Simulation summary

crystal & space group & case & functional & remark & result & experiment \\
\hline
HfZr3O8 & P-4m2 & - & GW (G0W0 from PBE) & - & calculated smallest direct gap 5.716 eV & - \\
Sc2GeHfO7 & Cm & - & HSEsol & - & calculated band gap 6.2 eV & - \\
Sn2S3Se & - & two-dimensional (2D) nanosheet & DFT (r2SCAN) & doubtful: it includes the strain energy of another functional's geometry & formation energy -0.5 eV/atom & - \\
AgAl3 & Pm-3m & - & PET-MAD-S 1.6 (machine-learned potential) & - & shear modulus (Hill average) 35.86 GPa; Young's modulus (Hill average) 95.59 GPa; elastic constant C11 150.7 GPa; elastic constant C12 67.50 GPa; elastic constant C44 32.48 GPa; Poisson's ratio (Hill average) 0.333 & - \\
HfTiN & Cmmm & biaxial ε∥ = -1%, (100) plane & PET-MAD-S 1.6 (machine-learned potential) & - & energy relative to the unstrained cell 3.981 meV/atom; mean in-plane stress, positive in tension -4.678 GPa & - \\
ThAu2 & P6/mmm & - & r²SCAN+SOC & - & volume 23 Å³/atom & volume 22.25 Å³/atom (diffraction) \\
Hg3Zn2SeTe4 & R3m & - & DFT (PBEsol) & - & lattice constant a 4.420 Å; lattice constant c 54.38 Å; density 7.157 g/cm³; mean distance to the nearest neighbour 2.675 Å; shortest distance from Te to its first shell of neighbours 2.619 Å; longest distance from Te to its first shell of neighbours 2.790 Å & - \\
Cs3CuF5 & P4/mbm & +3% strain applied along the [110] axis & DFT (PBE) & - & magnetic moment 0.1 μB/atom & - \\
Ge2Sb2Se5 & Cm & biaxial ε∥ = +1.6%, (010) plane & DFT (r2SCAN) & - & energy relative to the unstrained cell 2.616 meV/atom; mean in-plane stress, positive in tension 0.987 GPa & - \\
ZrHfSi2O8 & Imm2 & - & BLYP & - & hole mass (harmonic mean over directions) 1.775 m_e & - \\
SiO2 & P6222 & -1% biaxial strain in the (0001) plane & non-SCC DFTB (tight binding) & - & energy relative to the unstrained cell 1.122 meV/atom; mean in-plane stress, positive in tension -1.378 GPa & - \\
Sr3Mg3N4 & P2/m & - & PET-OMat-S (machine-learned potential) & - & lowest optical phonon at the zone centre (negative if imaginary) 53.63 cm⁻¹ & - \\
AuZnGaAs2 & P2/m & - & DFT (LDA) & - & volume 19 Å³/atom & - \\
Ga4PAs3 & P3m1 & under 6 GPa pressure & TASK & - & electron effective mass 0.19 m_e & GaP0.25As0.75 (alloy, F-43m): electron mass 0.15 m_e (5.7e+18 carriers per cm³, 300 K, n-type, reflectivity and Faraday rotation) \\
Ni4ZnO5 & Immm & biaxial ε∥ = +3%, (001) plane & rigid-ion Morse (force field) & - & volume 10 Å³/atom & - \\
Cu2NI & I-4m2 & - & DFT (LDA) & - & formation energy 0.2 eV/atom & - \\
CsHgSbSe3 & Cmc2_1 & biaxial ε∥ = +2%, (100) plane & DFT (LDA) & - & calculated smallest direct gap 1.026 eV & unstrained CsHgSbSe3 (Cmcm): band gap 1.6 eV (powder, diffuse reflectance) \\
rock-salt NbC & - & under 10 GPa pressure & DFT (r2SCAN) & - & calculated band gap 0.0 eV & NbC (Fm-3m) at ambient pressure: band gap 0 eV (a metal, no gap) \\
AuFeV2O7 & C2 & biaxial ε∥ = +1%, (001) plane & DFT (PBE) & - & magnetic moment 0.5 μB/atom & - \\
ZrHfO4 & P-4m2 & at 12 GPa & DFT (r2SCAN) & - & volume 11 Å³/atom & - \\
hcp Fe & P6_3/mmc & biaxial ε∥ = +0.75%, (10-10) plane & DFT (LDA) & doubtful & density of states within about 0.2 eV of the Fermi level 1.278 states/eV per atom; mean Fermi velocity 3.606 10⁵ m/s & - \\
SiGe & R-3m & +3% strain applied along the [11-20] axis & PET-MAD-S 1.6 (machine-learned potential) & - & energy relative to the unstrained cell 7.033 meV/atom; uniaxial stress, positive in tension 3.506 GPa & - \\
LiNbO3-type ZnTiO3 & R3c & +1% uniaxial strain along [1-100] & PET-OMAD-S (machine-learned potential) & - & volume 10 Å³/atom & - \\
CsCl-type RuZr & - & with the lattice vectors of CuZr & DFT (PBEsol) & - & mean distance to the nearest neighbour 2.791 Å; mean distance from the Ru site to its 8 nearest neighbours 2.791 Å & - \\
PtSe2 & - & two-dimensional (2D) nanosheet, ε_biax = +1.2% in plane & revPBE & - & energy relative to the unstrained cell 3.871 meV/atom; mean in-plane stress, positive in tension 1.008 N/m & - \\
ScBiO3 & R3c & - & WC & doubtful & hole mass (harmonic mean over directions) 2.377 m_e & - \\
In2SeS & P-3m1 & (0001) biaxial strain, ε∥ = -4.5%, ε⊥ = 0 & PBE+D3(BJ) & - & lowest optical phonon at the zone centre (negative if imaginary) 20.89 cm⁻¹ & - \\
CdZn2SeTe2 & Cm & biaxial ε∥ = +1.2%, (010) plane & DFT (PBEsol) & - & volume 28 Å³/atom & - \\
Cd3ZnS4 & P3m1 & (0001) biaxial strain, ε∥ = +2.4%, ε⊥ = 0 & DFT (LDA) & - & electron effective mass 0.12 m_e & - \\
Ta4Ge3C & P-43m & - & PET-OMAD-S (machine-learned potential) & - & volume 21 Å³/atom & - \\
AlN & P6_3/mmc & - & HSE06@PBE & - & calculated band gap 2.9 eV & AlN (2H, P63mc): band gap 6.05 eV (direct) \\
CrGaS2Cl2 & Pmm2 & - & HSEsol & - & magnetic moment 0.5 μB/atom & - \\